- AgLiNa6S4 (C2/m), -2% biaxial strain in the (010) plane: DFT-PBEsol calculated minimum direct band gap 2.665 eV
- Sn3ZrSe8 (P-3m1), +1.5% biaxial strain in the (0001) plane: PBE0@PBE calculated minimum direct band gap 1.678 eV
- GaInAsSb (P3m1), -1.6% biaxial strain in the (10-10) plane: DFT (LDA) DOS within ~0.2 eV of EF 0.102 states/eV per atom, total energy per atom referenced to zero strain 5.020 meV/atom, ⟨σ∥⟩ (tension positive) -1.713 GPa
- Pb2TlCsF6 (R3): mBJ hole eff. mass (directional harmonic avg.) 0.723 m_0
- NiPtRu2Si4 (Pm): DFT-PBE average distance from the Ru site to the atoms in its nearest-neighbour shell 2.562 angstrom
- Sn4Se3Te (P4mm): DFT-r2SCAN (remark: doubtful: it includes the strain energy of another functional's geometry) E_f -0.35 eV/atom
- BiPbAu4 (F-43m), -1.6% biaxial strain in the (001) plane: DFT-PBE (remark: doubtful) total energy per atom referenced to zero strain 1.169 meV/atom
- 3C-SiC (F-43m): DFT-PBE (remark: doubtful: it includes the strain energy of another functional's geometry) E_f -0.27 eV/atom; vs experiment: formation enthalpy -65.3 kJ/mol (β, cubic, 298 K)
- WZrC2 (P-6m2): DFT-r2SCAN (remark: without LO-TO splitting) highest phonon wavenumber at q = 0 (without LO–TO splitting) 689 cm-1
- Hf2SiNb2N5 (Immm): SevenNet-0 (machine-learned potential) bulk modulus B 180 GPa
- gamma-molybdenum monocarbide (P-6m2), +1% uniaxial strain along [0001], other dimensions held: MACE-MPA-0 (machine-learned potential) wavenumber of the lowest-lying optical phonon at the Brillouin zone centre (negative if imaginary) 436.4 cm-1
- SnSiO4 (C2), at 4 GPa: PET-MAD-S 1.6 (machine-learned potential) volume per atom 15.3 Å3/atom
- Co3Ni2Ag (P-3m1): rev-vdW-DF2 volume per atom 11.8 Å3/atom
- Al6NbTi (C2/m), +2% biaxial strain in the (100) plane: DFT-r2SCAN calculated band gap 0.00 eV
- monoclinic Fe3Se4 (C2/m), spins alternating (010) planes: DFT-HSE06 calculated band gap 0.00 eV; vs experiment: Fe3Se4 (C2/m): band gap 0 eV (metallic, no gap)
- ZrSi (zirconium monosilicide) (P63/mmc), +0.8% biaxial strain in the (0001) plane: DFT (LDA) calculated band gap 0.00 eV; vs experiment: unstrained ZrSi (phase not stated): band gap 0 eV (metallic, no gap)
- NaI (sodium iodide) (Cmmm): PBE+D3(BJ) E_f -1.40 eV/atom; vs experiment: NaI (Fm-3m): formation enthalpy -287.7 kJ/mol (compiled standard enthalpy)
- Mo3WTe8 (Pmm2), +1% biaxial strain in the (010) plane: rev-vdW-DF2 volume per atom 26.1 Å3/atom
- HfFe2CaO6 (R32), at 6 GPa: DFT-PBE DOS within ~0.2 eV of EF 0.580 states/eV per atom, spin polarisation of the electronic states near the Fermi level -48.11 %, largest local spin magnetic moment μ_spin 2.175 μ_B
- AlGaNP (P3m1), -3% biaxial strain in the (0001) plane: DFT-PBE total energy per atom referenced to zero strain 19.14 meV/atom, ⟨σ∥⟩ (tension positive) -6.816 GPa
- Nb2LiNaO6 (R3), at 2 GPa: HSE06@PBE calculated band gap 5.10 eV
- Sn2GeSiO8 (C2/m): SevenNet-0 (machine-learned potential) wavenumber of the lowest-lying optical phonon at the Brillouin zone centre (negative if imaginary) 117.1 cm-1
- Ti2SiN (R-3m), +2.25% biaxial strain in the (11-20) plane: TPSS DOS within ~0.2 eV of EF 0.649 states/eV per atom, Fermi velocity averaged over the Fermi surface 3.970 10⁵ m/s
- NiBi2SiO6 (R3): MACE-MPA-0 (machine-learned potential) (remark: without LO-TO splitting) highest phonon wavenumber at q = 0 (without LO–TO splitting) 710 cm-1